Simulation summary

Compound  Space group  Functional  Result  experiment
ZnSO4  Cmcm, no. 63  DFT (r2SCAN)  B/G ratio 1.78; longitudinal wave speed cL 5.86 km/s; speed of sound (transverse waves) 3.32 km/s; mean sound velocity vm 3.69 km/s; Debye temperature 493 K; κL,min 1.4 W/mK  -
SnTaZr  I4/mmm, no. 139  DFT (r2SCAN)  shear modulus 46.5 GPa; elastic modulus (E) 125 GPa; Poisson's ratio 0.35; crystal density 10.2 g/cm³; B 138 GPa; universal anisotropic index 6.3  -
Pt3Mg2Y  P4/mmm, no. 123  DFT (r2SCAN)  density of states at the Fermi level 0.28 per eV per atom  -
CuPdIrLa2  P4/nmm, no. 129  DFT (r2SCAN)  400–700 nm absorption cross section per volume of a sphere in water in the small-particle limit 13 μm²/μm³; 700–1350 nm absorption cross section per volume of a sphere in water in the small-particle limit 5.4 μm²/μm³  -
Cu5Y6  Immm, no. 71  DFT (r2SCAN)  resistivity–mean free path product along the worst axis 30.4 ×10⁻¹⁶ Ω m²  -
AlCaBa  I4mm, no. 107  DFT (r2SCAN)  unscreened Drude ħω_p 2.21 eV; position of the lowest plasmon resonance 9.01 eV; −ε1/ε2 at 633 nm 0.69; αs (opaque sample) 40 %; luminous transmittance T_lum for a 10 nm thin film 44 %; ⟨ε2^inter⟩ (800–2500 nm) 38  -
Y8C3NS4  R-3m, no. 166  DFT (r2SCAN)  resistivity–mean free path product along the worst axis 38.6 ×10⁻¹⁶ Ω m²  -
Ti5CrRu4  P4/mmm  DFT (r2SCAN)  N_3d(EF) of Ti in states/(eV·Ti atom) 0.41; N_3d(EF) of Cr in states/(eV·Cr atom) 0.88; N_4d(EF) of Ru in states/(eV·Ru atom) 0.14  -
Cu2Sr2O5  Ima2, no. 46  DFT (r2SCAN)  average volume per atom 13.0 Å³/atom  -
Sr4N2S  Cmcm, no. 63  hybrid DFT (HSE06)  theoretical minimum direct band gap 1.57 eV; theoretical electronic band gap Eg with SOC included 1.32 eV  -
Fe3Si  Pm-3m, no. 221  DFT (r2SCAN)  Fe local moment 2.65 μB; Si local moment -0.16 μB  Fe3Si (Fm-3m): ordered moment = 1.2 μB (for Fe)
Zn6P5  R-3c, no. 167  DFT (r2SCAN)  first-neighbor distance r(P–P) 2.16 Å; minimum zinc–phosphorus bond distance d_min 2.38 Å  -
PdYAs  P63mc, no. 186  DFT (r2SCAN)  minimum palladium–arsenic bond distance d_min 2.51 Å; minimum yttrium–arsenic bond distance d_min 3.00 Å  -
NbOF3  Aem2, no. 39  r²SCAN+rVV10  B/G ratio 1.28; longitudinal wave speed cL 5.06 km/s; speed of sound (transverse waves) 3.13 km/s; mean sound velocity vm 3.45 km/s; Debye temperature 440 K; κL,min 1.2 W/mK  -
GaPSe4  C2/c  r²SCAN+rVV10  theoretical band-gap energy 1.40 eV  -
ScSrLiBr6  P-31c, no. 163  r²SCAN+rVV10  per-atom electron population of the occupied Sc(3d) states 1.5; per-atom electron population of the occupied Br(4p) states 5.6; normalized first moment of the occupied Br 4p projected density of states about the VBM -1.32 eV  -